| Compound | Symmetry | Case | Theory | Remark | Conduction band minimum below the vacuum level [eV] | experiment |
|---|---|---|---|---|---|---|
| In5P3As2(11-20) surface | R3m | d_slab = 4.2 Å | PBEsol | - | 3.6 | - |
| InGa2P2Sb(11-20) surface | P3m1 | d_slab = 8.1 Å | revPBE | - | 3.7 | - |
| BN (boron nitride) | P-6m2 | nanosheet, 3L | LDA | - | 1.8 | BN (cubic, F-43m): electron affinity = -0.3 eV |
| α-MgCl2 | R-3m | sheet, 3 layers | r2SCAN+D4 | - | 1.8 | - |
| Cd2SeS(100) surface | Pmn2_1 | d_slab = 8.6 Å | r2SCAN | - | 4.2 | - |
| chalcopyrite magnesium silicon arsenide(110) surface | - | d_slab = 10.5 Å | r2SCAN | - | 4.3 | - |
| HfSeS | - | nanosheet | optB88-vdW | - | 5.3 | - |
| SrAgSF(100) surface | P4/nmm | d_slab = 6.1 Å | r2SCAN | - | 2.7 | - |
| SnS2 | Fd-3m | (001) surface, 10.6 Å film | PBE0@PBE | - | 4.5 | SnS2 (2H polytype, hexagonal layered, P-3m1): electron affinity = 4.16 eV (single crystal, (001) face, 300 K, IPES and XPS secondary electron cut-off) |
| zinc blende aluminium nitride(110) surface | - | d_slab = 4.6 Å | PBE | - | 3.5 | AlN (P63mc): electron affinity = 1.9 eV |
| delafossite LaCuO2 | R-3m | (11-20) surface, 7.7 Å film | PBE | - | 1.6 | - |
| InGaSe2 | P3m1 | nanosheet, 4L | r2SCAN+D3(BJ) | doubtful | 5.0 | - |
| chalcopyrite beryllium silicon nitride(110) surface | I-42d | d_slab = 8.6 Å | PBE | - | 3.5 | - |
| AlNbN2Br2 | Pm | nanosheet, 2L | PBE+D3(BJ) | - | 4.4 | - |
| alpha-stannous selenide | - | nanosheet, 1-layer slab | HSE06@PBE | doubtful: the k-points may have missed a band edge, or a crossing of bands | 3.1 | SnSe (orthorhombic (GeS-type, Pnma)): electron affinity = 4.03 eV ((100) face, photoemission plus optical absorption) |
| Y2CoAgBi2(11-20) surface | R3m | d_slab = 9.3 Å | PBE | - | 3.5 | - |